| formula | symmetry | case | theory | remark | theoretical band-gap energy [eV] | experimental value |
|---|---|---|---|---|---|---|
| CoAl2 | I4/mmm | on the lattice of RuAl2 | r2SCAN | - | 0.00 | - |
| monoclinic Zr2W2N3 (zirconium tungsten nitride) | C2/m | under uniaxial strain of +0.8% in the [100] direction | MVS | - | 0.00 | - |
| tetragonal ordered Cd0.8Zn0.2Se | I-4 | - | GLLB-SC | - | 1.49 | - |
| V5Mo3 | P4/mmm | - | PBEsol | - | 0.00 | - |
| cubic magnesium hexafluorotitanate | Fm-3m | - | HSE06 | - | 6.77 | - |
| cubic silicon tetrachloride | I-43m | at 1.5 gigapascals | QSGW | - | 9.64 | - |
| La3NbO7 | Cmcm | +0.8% uniaxial strain along [010] | HSE06 | - | 4.48 | unstrained La3NbO7 (phase not stated): band gap = 3.9 eV (powder) |
| tetragonal PtAgRu6 intermetallic | P4/mmm | - | rev-vdW-DF2 | - | 0.00 | - |
| trigonal Zr2Ni4GaSb (zirconium nickel gallium antimonide) | P-3m1 | under uniaxial strain of -1% in the [1-100] direction | PBEsol+DMFT | - | 0.00 | - |
| rhombohedral tellurium trioxide | R-3c | under uniaxial strain of -2.4% in the [0001] direction | HSE06 | - | 3.14 | unstrained TeO3 (VF3-type rhombohedral (phase I, beta-TeO3), R-3c): band gap = 3.25 eV (powder) |
| RbAsH4 | C2 | - | HSE06 | - | 2.65 | - |
| hexagonal W2Ir3Ni3 intermetallic | P-6m2 | - | r2SCAN | - | 0.00 | - |
| L10 FeNi | P4/mmm | +2.4% uniaxial strain along [001], other dimensions held | r2SCAN | - | 0.00 | - |
| monoclinic C12H9NOS2 | P2_1/c | at 1 gigapascals | HSE06+D3(BJ) | - | 3.42 | - |
| orthorhombic Ge2TiSiO8 | Pmmm | - | HSE06 | - | 2.99 | - |
| rhombohedral Lu6TeO12 | R-3 | in the unit cell of Bi6TeO12 | HSE06 | - | 3.80 | - |
| monoclinic ordered Sr0.5Ca0.5LaAgSe3 | Pm | in the unit cell of SrCaLa2Ag2Te6 | AM05 | - | 1.39 | - |
| monoclinic ordered HgGeSb1.5P0.5 | C2 | - | LDA | - | 0.00 | - |
| triclinic C14H16Ag2N6O8 | P-1 | at 2 gigapascals | r2SCAN+D3(BJ) | - | 2.80 | - |
| monoclinic AgCu2S2O10 | C2/m | under uniaxial strain of -3% in the [010] direction | LDA | - | 0.00 | - |
| rhombohedral SnWS4 (tin tungsten sulfide) | R3m | - | HSE06 | - | 0.49 | - |
| MgCd2Zn2O5 | Cm | - | HSE06 | - | 1.94 | - |
| trigonal Mn6CN2 | P-31m | at 5 gigapascals | r2SCAN | - | 0.00 | - |
| orthorhombic Ti2N2S | Cmc2_1 | - | evGW0@PBEsol | doubtful: the step to a band edge, which was taken from another method's bands, may not hold here | 3.05 | - |
| bromellite (beryllium oxide) | - | under +5.4% shear between [11-20] and [1-100] | HSE06 | - | 9.48 | unstrained BeO (wurtzite, P63mc): band gap = 10.6 eV |
| USi2 | P6/mmm | - | HSE06 | doubtful: it relaxed to a cell whose proportions differ from the given one's by over 8% | 0.00 | - |
| NbMoCr2C2 | Pm | - | rMS-RPBEl | - | 0.00 | - |
| monoclinic ordered Hf0.75Ti0.25RhSi | Pm | - | r2SCAN | - | 0.00 | - |
| WMo3SSe7 | Pm | - | HSE06+D3(BJ) | - | 1.40 | - |
| monoclinic ordered PbS0.4Se0.4Te0.2 | C2/m | - | PBEsol | - | 0.19 | - |
| monoclinic C3H5AuFN | P2_1/m | - | HSE06+D3 | - | 4.94 | - |
| rhombohedral lutetium sulfide | R-3m | under biaxial strain of -1% in the (0001) plane | r2SCAN+rVV10 | - | 2.52 | unstrained Lu2S3 (corundum, R-3c): band gap = 3.18 eV |